compound & symmetry & case & observed & functional & remark & result \\
\hline
ordered Cd$_{0.2}$Zn$_{0.8}$S$_{0.2}$Te$_{0.8}$ & Imm2 & - & - & r2SCAN meta-GGA & - & hole effective mass (harmonic mean over directions) 0.250 m₀ \\
ordered Cd$_{0.5}$Mg$_{0.5}$S$_{0.5}$Te$_{0.5}$ & Pmm2 & -2.25% biaxial strain in the (100) plane & - & TM & - & E$_{strain}$ 6.116 meV atom⁻¹; mean biaxial stress (tension positive) -1.446 GPa \\
PtNiS$_{4}$ & C2/m & - & - & r2SCAN+D3(BJ) & - & cell length a 11.50 Å; cell parameter along the b axis 3.468 Å; unit cell dimension c 5.966 Å; crystallographic density D$_{x}$ 6.210 g/cm3; ⟨d$_{NN}$⟩ 2.288 Å; angle between the a and c axes of the conventional cell 120.8 degrees \\
SrScAu$_{2}$Ga$_{2}$ & P$\bar{3}$m1 & on the lattice of SrYAu2Ga2 & - & GGA-PBEsol & - & average DOS within approximately ±0.2 eV of the Fermi level 0.469 states/eV per atom \\
ordered Cd$_{0.5}$Zn$_{0.5}$Se$_{0.5}$Te$_{0.5}$ & I2$_{1}$2$_{1}$2$_{1}$ & at 2 GPa & - & DD-r2SCANH & - & theoretical bandgap 1.96 eV \\
CuInW2O8 & C2/c & - & volume = 11.68 Å³/atom (diffraction) & SevenNet-0+D3(BJ) (machine-learned potential) & - & V/N 11.9 Å³/atom \\
Ta$_{3}$Rh & Pm$\bar{3}$n & - & - & r2SCAN meta-GGA & - & Poisson's ratio (Hill) 0.290; polycrystalline longitudinal sound velocity 4.997 km/s; transverse elastic wave velocity in the polycrystal 2.720 km/s; θ$_{D}$ from the mean sound velocity 351.2 K \\
MoZr2N & Immm & - & - & r2SCAN meta-GGA & - & average DOS within approximately ±0.2 eV of the Fermi level 0.680 states/eV per atom; Fermi velocity averaged over the Fermi surface 3.011 10⁵ m/s \\
Sr$_{2}$Au$_{3}$Ge & R$\bar{3}$m & -1.5% biaxial strain in the (0001) plane & - & r2SCAN-L & - & V/N 22.8 Å³/atom \\
Ge$_{3}$Si$_{2}$C & P3m1 & - & - & GGA-PBEsol & without LO-TO splitting & highest Γ-point phonon frequency 738 1/cm \\
Ta$_{4}$Nb$_{3}$V & P4/mmm & - & - & GGA-PBEsol & - & room-temperature resistivity 21.1 μΩ-cm \\
PdNiSb & F$\bar{4}$3m & - & - & r2SCAN meta-GGA & - & average DOS within approximately ±0.2 eV of the Fermi level 0.615 states/eV per atom; Fermi velocity averaged over the Fermi surface 7.051 10⁵ m/s; orientationally averaged unscreened plasma frequency 7.021 eV; bulk resistivity × MFP, directional mean 7.332 10⁻¹⁶ Ω m² \\
indium monosulfide (InS) & Pnnm & -4.5% biaxial strain in the (010) plane & InS (orthorhombic, Pnnm): a = 4.451, b = 10.65, c = 3.946 Å (single crystal, 275 K, single-crystal X-ray diffraction, on the paper's own axes); unstrained InS (Pnnm): density = 5.18 g/cm³ & r2SCAN meta-GGA & - & cell length a 4.496 Å; cell parameter along the b axis 10.86 Å; unit cell dimension c 3.785 Å; crystallographic density D$_{x}$ 5.277 g/cm3; ⟨d$_{NN}$⟩ 2.537 Å; smallest first-neighbour distance of sulfur 2.537 Å \\
TiNbMoCu & F-43m & +0.5% biaxial strain in the (001) plane & - & r2SCAN meta-GGA & - & V/N 15.6 Å³/atom \\
SnPdTe3S & Cm & - & - & rev-vdW-DF2 & - & average DOS within approximately ±0.2 eV of the Fermi level 0.511 states/eV per atom \\
Zr$_{2}$CoNi & P2$_{1}$/m & +0.5% biaxial strain in the (001) plane & - & r2SCAN meta-GGA & - & cell length a 5.252 Å; cell parameter along the b axis 4.054 Å; unit cell dimension c 6.461 Å; crystallographic density D$_{x}$ 7.643 g/cm3; ⟨d$_{NN}$⟩ 2.632 Å; smallest first-neighbour distance of cobalt 2.623 Å \\
niobium monoxide (NbO) & Pm$\bar{3}$m & +1% biaxial strain in the (110) plane & - & SevenNet-0 (machine-learned potential) & - & E$_{strain}$ 1.889 meV atom⁻¹; mean biaxial stress (tension positive) 2.344 GPa \\
IrPtSi$_{2}$ & Pmc2$_{1}$ & - & - & DFT-LDA & - & average DOS within approximately ±0.2 eV of the Fermi level 0.146 states/eV per atom \\
ordered Ga$_{0.5}$Al$_{0.5}$As$_{0.5}$Sb$_{0.5}$ & R3m & -3% biaxial strain in the (0001) plane & - & LAK & - & E$_{strain}$ 20.22 meV atom⁻¹; mean biaxial stress (tension positive) -4.324 GPa \\
ordered Cd$_{0.5}$Zn$_{0.5}$S$_{0.5}$Se$_{0.5}$ & Pmm2 & - & - & GGA-PBEsol & without LO-TO splitting & highest Γ-point phonon frequency 269 1/cm \\
Hf3ZrB2S2 & P3m1 & - & - & GGA-PBEsol & - & softest optical mode frequency at q = 0 (negative if unstable) 79.55 1/cm; phonon contribution to the basal-plane electrical resistivity at 300 K 19.89 μΩ-cm; c-axis electron-phonon resistivity at 300 K 100.8 μΩ-cm; EPC constant λ 0.388; electronic MFP λ$_{e}$ (T = 300 K) 5.691 nm \\
TiMoAuAl & Pmmm & - & - & GGA-PBEsol & without LO-TO splitting & highest Γ-point phonon frequency 313 1/cm \\
Pd3Cu & Pm-3m & - & - & MACE-MPA-0 (machine-learned potential) & - & arithmetic mean of the Voigt and Reuss shear moduli 54.92 GPa; aggregate Young's modulus Y (VRH) 147.3 GPa; c$_{11}$ 195.4 GPa; c$_{12}$ 134.4 GPa; c$_{44}$ 81.45 GPa; Poisson's ratio (Hill) 0.341 \\
MgRh$_{5}$ & P$\bar{6}$2m & - & - & HSE06 hybrid DFT & - & V/N 13.9 Å³/atom \\
ordered Sn$_{0.25}$Si$_{0.75}$S$_{2}$ & P$\bar{4}$ & - & - & GGA-PBEsol & - & B$_{0}$ 23 GPa \\
Nb$_{2}$CrMn & Fm$\bar{3}$m & +2% uniaxial strain along [001], other dimensions held & - & HISS & without LO-TO splitting & highest Γ-point phonon frequency 290 1/cm \\
TiIrRhPt & Pmmm & +1.5% uniaxial strain along [100] & - & GGA-PBEsol & - & V/N 14.2 Å³/atom \\
ordered Sr$_{0.5}$Ca$_{0.5}$AuGa & P$\bar{3}$m1 & - & - & WC & - & formation energy per atom -0.71 eV atom⁻¹ \\
SrYF$_{5}$ & P$\bar{1}$ & - & - & GW (G0W0 from HSE06) & - & theoretical bandgap 9.86 eV \\
SnPb$_{3}$C$_{2}$Ge$_{2}$ & Pmm2 & +1.6% biaxial strain in the (001) plane & - & r2SCAN meta-GGA & - & average DOS within approximately ±0.2 eV of the Fermi level 0.267 states/eV per atom; E$_{strain}$ 3.703 meV atom⁻¹; mean biaxial stress (tension positive) 1.451 GPa \\
Sc$_{3}$As$_{2}$S & Immm & -3% biaxial strain in the (100) plane & - & PET-MAD-S 1.6 (machine-learned potential) & without LO-TO splitting & highest Γ-point phonon frequency 313 1/cm \\
Sr2BaPbS4 & P2/m & - & - & mBEEF & - & V/N 29.2 Å³/atom \\